Computed values

Q: What does DFT-PBE give for BeGeN2 (Pna21)?
A: The calculated Eg^dir is 3.35 eV.
In experiments on BeGeN2 (Pmc21), the band gap is 4.9 eV (powder, diffuse reflectance).

Task: estimate the DFT-r2SCAN result for Rb2Sr(O2)2 (Fddd).
Answer: calculated Eg^dir 2.55 eV